First-principles data

ZnAuHf4C2(11-20) surface in P-6m2, film 4.9 angstroms in thickness | DFT-HSE06 | calculated bandgap: 0.00 eV
InZnVF6 in P312, (11-20) surface, 5.3 Å film | HISS | calculated bandgap: 4.77 eV
PdLiH(110) surface in P4/mmm, film 15.6 angstroms in thickness | DFT-HSE06 | calculated bandgap: 0.00 eV
LaFeIrSi2 in I-4m2, (100) surface, 6.1 Å film | DFT-HSE06 | calculated bandgap: 0.00 eV
Al2Pt4LaMg(11-20) surface in R-3m, film 4.3 angstroms in thickness | DFT-HSE06 | calculated bandgap: 0.00 eV
TaRuCu2 in I4/mmm, (100) surface, 5.4 Å film | DFT-PBEsol | calculated bandgap: 0.00 eV
La2STe2(110) surface in Cmc21, film 8.7 angstroms in thickness | DFT-HSE06 | calculated bandgap: 1.81 eV
GaNiRhMn(110) surface in F-43m, film 4.2 angstroms in thickness | DFT-HSE06 | calculated bandgap: 0.00 eV
C11b molybdenum digermanide(100) surface, film 8.2 angstroms in thickness | r²SCAN+SOC | calculated bandgap: 0.00 eV [measured: bulk MoGe2 (phase not stated): band gap = 0 eV (metallic, no gap)]
Pd2YSi(10-10) surface in P63/mmc, film 3.7 angstroms in thickness | DFT-HSE06 | calculated bandgap: 0.00 eV
SnHf4S10 in C2/m, two-dimensional crystal, 2 ML | r²SCAN+D3(BJ) | calculated bandgap: 1.38 eV
Ta10Ge7(11-20) surface in P-31m, film 7.7 angstroms in thickness | DFT-HSE06 | calculated bandgap: 0.00 eV
Ni2Fe7, (0001)-oriented film, ~7 Å thick ({111} of the parent cubic lattice), outermost Fe replaced by Ru | PBEsol+DMFT | calculated bandgap: 0.00 eV
Ga3Rh4Sc(10-10) surface in R-3m, film 6.2 angstroms in thickness | DFT-HSE06 | calculated bandgap: 0.00 eV
Co4MnGe6(001) surface in I-42m, film 12.8 angstroms in thickness | DFT (LDA) | calculated bandgap: 0.00 eV
Cd6Se5Te in P31m | DFT-HSE06 | calculated bandgap: 1.50 eV
Al2Ni2Co, (10-11)-oriented film, thickness ≈ 9 Å, indices referred to the ordered cell, Cu substituted for the outermost Al | DFT-HSE06 | calculated bandgap: 0.00 eV
In3Ga2PSb4 in R3m, (11-20) surface, 8.8 Å film | DFT-HSE06 | calculated bandgap: 1.31 eV
lithium tellurate in P4122 | GW (G₀W₀@r²SCAN) | calculated bandgap: 5.19 eV
ScRbS2 in R3m | HISS | calculated bandgap: 3.43 eV
FeLaF6 in Fm-3m | HSE12 | calculated bandgap: 6.04 eV
ZnAg5As in P4/mmm | DFT-PBEsol (remark: doubtful: it relaxed to a cell whose proportions differ from the given one's by over 8%) | calculated bandgap: 0.00 eV
anticotunnite lithia(001) surface, film 5.8 angstroms in thickness | DFT-HSE06 | calculated bandgap: 3.59 eV [measured: bulk Li2O (Fm-3m): optical gap = 6.6 eV (optical absorption)]
Al2Cu4Y(101) surface in I4/mmm, film 4.0 angstroms in thickness | HISS | calculated bandgap: 0.00 eV